Computed values

At the r²SCAN level, B2 AlRh [Pm-3m] (remark: doubtful) shows a mean Fermi velocity of 5.615 10⁵ m/s.
At the r2SCAN+rVV10 level, TiMoAl2 [P4/mmm] (remark: doubtful) shows a mean Fermi velocity of 3.368 10⁵ m/s.
According to SCAN, AlMg [Pm-3m] (remark: doubtful) has a mean Fermi velocity of 13.52 10⁵ m/s.
According to PBEsol, TbH2 [Fm-3m] (-0.75% biaxial strain in the (111) plane) (remark: not the ground state) has a mean Fermi velocity of 0.626 10⁵ m/s, a spin polarisation near the Fermi level of -91.33 %, a largest spin moment on one atom of 5.777 μB, an energy relative to the unstrained cell of -9.081 meV/atom and a mean in-plane stress, positive in tension of -1.324 GPa. In experiments on unstrained TbH2 (Fm-3m), the ordered moment is 7.6 μB (for Tb, 4.6 K, neutron diffraction).